First-principles data

| crystal | space group | measured | theory | cell volume per atom [A^3/atom] |
|---|---|---|---|---|
| Ta2PdSe6 | C2/m | - | r2SCAN+D3(BJ) | 22.2 |
| 4H-PbI2 | - | volume = 41.84 Å³/atom (diffraction) | PET-MAD-S 1.6+D3(BJ) (machine-learned potential) | 42.7 |
| ilmenite-type ZnTiO3 | R-3 | - | DFT (r2SCAN) | 10.4 |
| Cu3Pt | Pm-3m | - | EAM (force field) | 11.8 |
| Sc6VTe2 | P-62m | - | DFT (LDA) | 21.1 |
| ZrTi3O8 | Cmmm | - | rigid-ion Morse (force field) | 11.0 |
| HfSiO4 | I41/amd | volume = 10.73 Å³/atom (diffraction) | MACE-MPA-0 (machine-learned potential) | 11.0 |
| monoclinic InGaO3 | C2/m | InGaO3 (P63/mmc): volume = 11.42 Å³/atom (diffraction) | MACE-MPA-0 (machine-learned potential) | 12.9 |
| Pb2SeS | P4/mmm | - | MACE-MPA-0 (machine-learned potential) | 28.8 |
| Ge3HfSi2N8 | C2 | - | PET-MAD-S 1.6+D3(BJ) (machine-learned potential) | 11.0 |
| diamond cubic Si | Fd-3m | volume = 20.02 Å³/atom (298 K, diffraction) | MEAM (force field) | 20.0 |
| TlAlPSb | P3m1 | - | DFT (PBE) | 28.9 |
| rock-salt AgBr | - | volume = 24.07 Å³/atom (diffraction) | DFT (PBE) | 24.9 |
| TaVN2 | P31m | - | PET-OMAD-S (machine-learned potential) | 10.2 |
| cubic CdS | F-43m | volume = 24.81 Å³/atom (diffraction) | SevenNet-0 (machine-learned potential) | 26.2 |
| Ca4MgPb3Ge4 | P-43m | - | DFT (r2SCAN) | 29.1 |
| HfPtSi | Pnma | volume = 15.91 Å³/atom (diffraction) | DFT (PBEsol) | 15.8 |
| BiSb3Se4Te2 | Pm | - | PBE+D3(BJ) | 28.4 |
| ZrSiN2O | Cc | - | DFT (PBE) | 15.7 |
| Hf2Zr2C3N | R-3m | - | DFT (PBEsol) | 12.3 |
| hexagonal BaTiS3 | P6_3/mmc | volume = 22.92 Å³/atom (diffraction) | MACE-MPA-0 (machine-learned potential) | 23.6 |
| SrCu2O3 | Pmmn | - | DFT (PBEsol) | 13.1 |
| As2Sb2Se3Te3 | Cm | - | PBE+D3(BJ) | 26.6 |
| WTiO4 | I-4m2 | - | DFT (LDA) | 10.6 |
| Nb2GeSe | Imm2 | - | PET-MAD-S 1.6 (machine-learned potential) | 17.7 |
| TiMoGe2Si2 | C2 | - | DFT (PBEsol) | 14.4 |
| bcc Li | - | volume = 21.63 Å³/atom (293 K, diffraction) | DFT (PBEsol) | 20.4 |
| Ga2Al2SiO8 | Cm | - | SevenNet-0 (machine-learned potential) | 10.3 |
| InBP2 | P3m1 | - | MACE-MPA-0 (machine-learned potential) | 18.3 |
| TaNbP2 | Pc | - | PET-MAD-S 1.6+D3(BJ) (machine-learned potential) | 15.6 |
| Nb2AlGa5 | Cmmm | - | MACE-MPA-0 (machine-learned potential) | 15.7 |
| TaSnS4 | P2/m | - | PBE+D3(BJ) | 21.3 |